DFT results

BaCuFeGa₅ [#12] by PET-OMat-S (machine-learned potential) => bulk modulus 56 GPa
InIr₄Y₅ [#123] by PET-OMAD-S (machine-learned potential) => bulk modulus 100 GPa
Mg2Zn4GeO8 [I4/mmm] by MACE-MPA-0 (machine-learned potential) => bulk modulus 142 GPa
CaSiSr [#216] by MACE-MPA-0 (machine-learned potential) => bulk modulus 34 GPa
AuIn4Sb [R-3m] by DFT (PBEsol) => bulk modulus 51 GPa
chalcopyrite CdGeAs2 [I-42d] by DFT (PBEsol) => bulk modulus 62 GPa [measured: bulk modulus 69.7 GPa]
Ga₂In₆S₂Se₃Te₃ [#8] by MACE-MPA-0+D3(BJ) (machine-learned potential) => bulk modulus 26 GPa
MgTi5Ni6 [Immm] by MACE-MPA-0 (machine-learned potential) => bulk modulus 129 GPa
Ni₆SiV [#123] by hybrid DFT (HSE06) => bulk modulus 235 GPa
Al₄AsCdP₃S [#6] by PET-OMAD-S (machine-learned potential) => bulk modulus 75 GPa
Mn₇Zr₆ [#166] by DFT (PBEsol) => bulk modulus 173 GPa
INbSe₁₂Ta₂ [#114] by DFT (PBEsol) => bulk modulus 23 GPa
RuYZn₂ [#139] by PET-OMat-S (machine-learned potential) => bulk modulus 105 GPa
F₆LuY [#225] by PET-MAD-S 1.6 (machine-learned potential) => bulk modulus 82 GPa
CuGaSeTe [#24] by hybrid DFT (HSE06) => bulk modulus 57 GPa
Fe₈GeSi₃Zr₂ [#38] by MACE-MPA-0 (machine-learned potential) => bulk modulus 164 GPa
Fe₄RuV₅ [#123] by DFT (PBEsol) => bulk modulus 239 GPa
BeBr₃Tl [#12] by DFT (PBEsol) => bulk modulus 11 GPa
AuCuGaSc [#216] by DFT (PBEsol) => bulk modulus 123 GPa
NiSi [#59] by hybrid DFT (HSE06) => bulk modulus 190 GPa [measured: bulk modulus 162 GPa (powder, 300 K, diamond anvil cell XRD to 44 GPa)]
Co₆Ni₂ScTi₃ [#160] by SevenNet-l3i5 (machine-learned potential) => bulk modulus 158 GPa
Ge₂HfTaV₂ [#63] by MACE-MPA-0 (machine-learned potential) => bulk modulus 172 GPa
IrPt₂Rh [#22] by DFT (r2SCAN) => bulk modulus 302 GPa
HfNb₂Si₂Zr [#107] by DFT (PBEsol) => bulk modulus 164 GPa
CoCuSn₂ [#164] by PET-OMat-S (machine-learned potential) => bulk modulus 96 GPa
LaRuCo2 [R3m] by DFT (PBEsol) => bulk modulus 112 GPa
As₃Ga₂In₈PSb₆ [#6] by PET-MAD-S 1.6 (machine-learned potential) => bulk modulus 49 GPa
Ag₂AlBaSe₄ [#23] by PET-MAD-S 1.6 (machine-learned potential) (remark: doubtful) => bulk modulus 46 GPa
Zr8Cu2FeNi [P422] by MACE-MPA-0 (machine-learned potential) => bulk modulus 108 GPa
Ta [Im-3m] by DFT (PBEsol) => bulk modulus 205 GPa [measured: bulk modulus 196 GPa (single crystal, 298 K, ultrasonic pulse superposition)]
CoNi₂PtSi₅ [#156] by DFT (PBEsol) => bulk modulus 174 GPa
In₅Sb₂ScTe₄ [#1] by SevenNet-l3i5 (machine-learned potential) => bulk modulus 35 GPa